Calculated properties

We ran SevenNet-l3i5 (machine-learned potential) on KRuO3 (No. 148) and found that its average volume per atom is 15.0 Å³ per atom.

We ran TPSSh on C22H17N (No. 5) and found that its computed smallest valence-to-conduction band gap at the same k-point is 3.595 eV.

When BeFeSi (No. 107) is calculated with r²SCAN, the electron effective mass is 1.38 m₀.

When ordered HfSb0.5As0.25P0.25 (No. 164) is calculated with r2SCAN+SOC, the DOS within ~0.2 eV of EF is 0.205 states/eV per atom.

When LaAuGa2Al4 (P4/mmm) is calculated with GGA-PBEsol, the incompressibility is 91 GPa.

We ran r²SCAN on NbCu3Al (Cmcm) (+0.75% uniaxial strain along [001]) and found that its longest center-to-vertex distance in the Nb coordination polyhedron is 3.211 Å and its average Poisson strain is -0.322 %.

When HgMg2Te3 (No. 44) is calculated with AM05, the vt (polycrystal) is 1.591 km s⁻¹ and the elastic-constant Debye temperature TD is 162.8 K.

We ran r²SCAN on CsLaPb2O6 (No. 123) and found that its DOS within ~0.2 eV of EF is 0.228 states/eV per atom.

We ran EAM (force field) on FeCo8 (No. 139) (-1% uniaxial strain along [110]) and found that its average volume per atom is 11.2 Å³ per atom.

We ran GGA-PBEsol on Sr2ZnO3 (No. 164) (on the lattice of Ca2ZnO3) and found that its elastic tensor component C33 is 292.4 GPa, its elastic tensor component C44 is 109.4 GPa, its Poisson's ratio (Hill) is 0.367, its polycrystalline longitudinal sound velocity is 6.748 km s⁻¹, its vt (polycrystal) is 3.093 km s⁻¹ and its elastic-constant Debye temperature TD is 451.2 K.

When Sr4CuAuSb2 (No. 123) is calculated with optB88-vdW (remark: without LO-TO splitting), the maximum zone-center phonon frequency (no LO-TO splitting) is 149 cm⁻¹.

When Ti3NbAl2 (No. 123) is calculated with GGA-PBEsol, the heat of formation is -0.28 eV atom⁻¹.

When CaCuCl4 (No. 140) is calculated with GGA-PBEsol, the total magnetic moment per atom is 0.14 Bohr magnetons per atom.

When Zn3STe2 (No. 21) is calculated with Stillinger-Weber (force field) (remark: doubtful: it relaxed to a cell whose proportions differ from the given one's by over 8%), the shear modulus (VRH average) is 18.25 GPa, the E_Hill is 51.57 GPa, the Poisson's ratio (Hill) is 0.413, the polycrystalline longitudinal sound velocity is 4.689 km s⁻¹, the vt (polycrystal) is 1.806 km s⁻¹ and the elastic-constant Debye temperature TD is 211.7 K.

We ran WC on cubic perovskite barium bismuthate and found that its average volume per atom is 16.9 Å³ per atom. In experiments on BaBiO3 (C2/m), the volume is 16.51 Å³/atom (diffraction).

When Hf3FeRh2 (P4/mmm) is calculated with PBEsol+SOC, the DOS within ~0.2 eV of EF is 0.817 states/eV per atom, the largest atomic spin magnetic moment is 1.013 μ_B and the largest absolute orbital contribution to an atom's magnetic moment is 0.033 μ_B.

When Ca3Cd2As4 (No. 12) is calculated with GGA-PBEsol, the incompressibility is 50 GPa.

When IrRh6In (No. 123) is calculated with GGA-PBEsol (remark: doubtful: the average over energy may be far from the value at the Fermi level itself, and can even change the other way), the DOS within ~0.2 eV of EF is 0.874 states/eV per atom.

We ran r2SCAN+SOC on CoNi2Ga (No. 123) and found that its total magnetic moment per atom is 0.54 Bohr magnetons per atom.

We ran SevenNet-l3i5 (machine-learned potential) on Sc3SnO2 (No. 194) and found that its shear modulus (VRH average) is 58.58 GPa, its E_Hill is 151.1 GPa, its elastic tensor component C11 is 179.7 GPa, its elastic tensor component C12 is 81.93 GPa, its elastic tensor component C13 is 88.33 GPa and its elastic tensor component C33 is 206.3 GPa.

We ran GGA-PBEsol on BaAuSn (No. 187) and found that its DOS within ~0.2 eV of EF is 0.492 states/eV per atom, its mean Fermi velocity ⟨vF⟩ is 4.919 10⁵ m/s, its shear modulus (VRH average) is 20.31 GPa, its E_Hill is 52.61 GPa, its elastic tensor component C11 is 100.8 GPa and its elastic tensor component C12 is 46.17 GPa.

When HfTiTe4 (C2/m) is calculated with rVV10, the DOS within ~0.4 eV of EF is 0.489 states/eV per atom and the relative energy E_rel (reference: P2/m ordering) is -0.502 meV per atom.

When Heusler MnCo2Si is calculated with TM, the total magnetic moment per atom is 1.25 Bohr magnetons per atom. Measurements on it find a saturation moment per atom of 1.268 μB (L2_1 full Heusler, 4 K, neutron diffraction).

We ran LDA on CaBi2S4 (No. 166) and found that its reciprocal of the direction-averaged inverse hole effective mass is 0.233 m₀, its shear modulus (VRH average) is 32.67 GPa, its E_Hill is 82.06 GPa, its elastic tensor component C11 is 111.0 GPa and its elastic tensor component C12 is 34.06 GPa.

We ran HSE on NaGaS2 (I-42d) and found that its computed energy band gap is 3.84 eV.

We ran GGA-PBEsol on B20 manganese monosilicide (No. 198) (+1% uniaxial strain along [001]) and found that its density is 6.085 g/cm³, its average nearest-neighbor distance is 2.271 Å, its min. Mn–1NN distance is 2.271 Å, its longest center-to-vertex distance in the Mn coordination polyhedron is 2.769 Å and its average Poisson strain is -0.224 %. In the lab, unstrained MnSi (cubic, P213) shows a density of 5.9 g/cm³.

We ran TASK on CClN (I4mm) (remark: doubtful) and found that its reciprocal of the direction-averaged inverse hole effective mass is 1.791 m₀.

We ran r2SCAN+rVV10 on TaSn2PtS8 (No. 10) (+1% biaxial strain in the (001) plane) and found that its elastic strain energy is 2.186 meV per atom and its average in-plane stress (tensile positive) is 1.605 GPa.

When CoNiRu6 (No. 65) is calculated with PET-OMat-S (machine-learned potential), the lowest zone-centre optic mode frequency (negative when imaginary) is -213.3 cm⁻¹.

When tin disulfide (No. 14) (-3% biaxial strain in the (100) plane) is calculated with HSE06+D3, the computed smallest valence-to-conduction band gap at the same k-point is 3.061 eV, the elastic strain energy is 6.315 meV per atom and the average in-plane stress (tensile positive) is -1.139 GPa. When unstrained SnS2 (P-3m1) is measured, the smallest direct gap is 2.88 eV (optical measurement).

We ran GGA-PBEsol on CoPtNi2Al4 (No. 99) and found that its incompressibility is 183 GPa.

When TiCo2Al5 (No. 139) is calculated with HSE, the lowest zone-centre optic mode frequency (negative when imaginary) is 182.5 cm⁻¹.